First-principles data

| Formula | Symmetry | Case | Theory | Remark | Result | expt. |
|---|---|---|---|---|---|---|
| AgBaSeF | P4/nmm, #129 | +3% uniaxial deformation along [100] | HSE06 hybrid DFT | - | computed direct band gap 2.141 eV; elastic strain energy 4.310 meV per atom; σ (uniaxial, tension positive) 2.024 GPa | - |
| InHf₂S | R3m, #160 | - | r2SCAN meta-GGA | - | density 10.51 g/cm^3; nearest-neighbor distance averaged over all atoms 2.659 Å; unit cell dimension a 3.422 Å; lattice parameter c 23.55 Å; average distance from the Hf site to its 3 nearest neighbors 2.525 Å | - |
| NbIrAgPt | Pmmm | - | PBEsol+SOC | doubtful: it includes the strain energy of another functional's geometry | formation energy from the elements -0.14 eV/atom | - |
| Be₄Na₄As₃P | I4mm, #107 | - | r2SCAN meta-GGA | - | formation energy from the elements -0.52 eV/atom | - |
| AlZnPd₂ | P4/mmm, #123 | - | HSE06 hybrid DFT | - | average DOS within approximately ±0.2 eV of the Fermi level 0.292 states/eV per atom; average Fermi velocity 9.312 10⁵ m/s; shear modulus (VRH average) 38.04 GPa; VRH-averaged elastic modulus E 105.3 GPa; C11 171.5 GPa; C12 143.7 GPa | - |
| magnesium orthogermanate (Mg₂GeO₄) | P3̄m1, #164 | - | DFT (PBEsol) | - | formation energy from the elements -2.34 eV/atom | - |
| La3InO | P4/mmm | - | HSE06 hybrid DFT | - | atomic volume 26.2 Å^3/atom | - |
| AlGa₂In₂P₅ | I4̄m2, #119 | - | PET-OMAD-S (machine-learned potential) | - | shear modulus (VRH average) 35.83 GPa; VRH-averaged elastic modulus E 92.42 GPa; C11 130.7 GPa; C12 32.81 GPa; C13 56.58 GPa; C33 105.8 GPa | - |
| pentafluorophosphorane (PF₅) | P6₃/mmc, #194 | at 1.5 GPa | PET-MAD-S 1.6+D3(BJ) (machine-learned potential) | - | lowest ω_opt(Γ) (< 0 if imaginary) 55.67 cm-1 | - |
| NaKHOCl | Pm, #6 | - | r2SCAN+D3(BJ) | doubtful | orientationally averaged effective hole mass (harmonic average) 3.572 m₀ | - |
| MoSi2-type AlAu₂ | - | - | HSE12 | without LO-TO splitting | highest-frequency Γ mode without LO–TO splitting 195 cm-1 | - |
| In2Al2PSb3 | R3m | - | HSE06 hybrid DFT | - | average DOS within approximately ±0.2 eV of the Fermi level 0.022 states/eV per atom | - |
| Pt₂RuV | P4/mmm, #123 | - | DFT (PBEsol) | - | atomic volume 13.9 Å^3/atom | - |
| CuAgB2S4 | I-4 | +2.4% biaxial strain in the (100) plane, other dimensions held | r2SCANh | - | computed direct band gap 3.034 eV; elastic strain energy 12.44 meV per atom; mean in-plane stress (negative in compression) 5.212 GPa | - |
| ZrS | P4/nmm | +2% biaxial strain in the (001) plane | r2SCAN meta-GGA | - | ε_⊥ (normal to the (001) plane) -1.439 % | - |
| Hf₂YN₃ | I4/mmm, #139 | - | DFT (PBEsol) | - | average DOS within approximately ±0.2 eV of the Fermi level 0.240 states/eV per atom; shear modulus (VRH average) 167.4 GPa; VRH-averaged elastic modulus E 408.0 GPa; C11 439.2 GPa; C12 180.2 GPa; C13 99.02 GPa | - |
| GaAg₂Pd | Fmmm, #69 | - | r2SCAN meta-GGA | - | formation energy from the elements -0.19 eV/atom | - |
| NiBaO₂ | Cmcm, #63 | - | HSE06 hybrid DFT | - | unit cell dimension a 5.753 Å; unit cell dimension b 9.140 Å; lattice parameter c 4.792 Å; density 6.011 g/cm^3; nearest-neighbor distance averaged over all atoms 2.075 Å; min. Ni–1NN distance 1.874 Å | a = 5.73, b = 9.2, c = 4.73 Å (diffraction, on the paper's own axes) |
| scandium sesquiselenide (Sc₂Se₃) | P3̄m1, #164 | - | rev-vdW-DF2 | - | electron band mass 0.59 m₀ | - |
| AgAuSc₂ | P4/mmm, #123 | - | DFT (PBEsol) | - | C13 88.05 GPa; C33 127.4 GPa; C44 53.49 GPa; Drude plasma energy ħω_p averaged over directions 5.124 eV; intraband plasma energy for polarisation parallel to the basal plane 5.189 eV; ω_p ∥ c 4.991 eV | - |
| InHI | Immm, #71 | - | M05-2X | - | computed bandgap energy 3.89 eV | - |
| CuRhTi | C2/c, #15 | - | rMS-RPBEl | - | average DOS within approximately ±0.2 eV of the Fermi level 0.479 states/eV per atom | - |
| CaCu2Sn2 | C2/m | -1% uniaxial strain along [001] | MACE-MPA-0 (machine-learned potential) | - | lowest ω_opt(Γ) (< 0 if imaginary) 80.20 cm-1 | - |
| SnHgAu₂TeSe₃ | Cm, #8 | - | r2SCAN meta-GGA | - | average DOS within approximately ±0.2 eV of the Fermi level 0.064 states/eV per atom | - |
| Al₄BAs₄Sb | R3m, #160 | - | SevenNet-0 (machine-learned potential) | - | shear modulus (VRH average) 27.86 GPa; VRH-averaged elastic modulus E 73.30 GPa; C11 103.4 GPa; C12 46.82 GPa; C13 41.44 GPa; C33 131.2 GPa | - |
| MgCa₂AsSb | Cmc2₁, #36 | at 4 GPa | DFT (PBEsol) | doubtful | ε(0) 16.4 | - |
| Ni₂AlRu₃ | P3m1, #156 | - | PBEsol+SOC | - | average DOS within approximately ±0.2 eV of the Fermi level 0.833 states/eV per atom | - |
| L12 Cu₃Pt | - | at 3 GPa | r2SCAN meta-GGA | - | unit cell dimension a 3.665 Å; density 13.01 g/cm^3; nearest-neighbor distance averaged over all atoms 2.592 Å; average distance from the Pt site to its 12 nearest neighbors 2.592 Å | Cu3Pt (cubic, Pm-3m) at ambient pressure: a = 3.717 Å |
| cadmium thioindate (CdIn₂S₄) | I4̄2m, #121 | +4.5% [001]/[100] shear strain | HSE06 hybrid DFT | - | computed bandgap energy 2.31 eV | unstrained CdIn2S4 (thiospinel, Fd-3m): band gap = 2.3 eV (powder, UV-vis/NIR diffuse reflectance) |
| 3R-WS2 | R3m | +1.5% biaxial strain in the (0001) plane | HLE16 | - | computed bandgap energy 0.96 eV | unstrained WS2 (3R, R3m): optical gap = 2.07 eV |
| Ga₂Ir₂Y | I4/mmm, #139 | - | MACE-MPA-0 (machine-learned potential) | - | formation energy from the elements -0.72 eV/atom | - |
| Zn₄HgSe₄Te | Imm2, #44 | - | PET-MAD-S 1.6 (machine-learned potential) | - | atomic volume 25.1 Å^3/atom | - |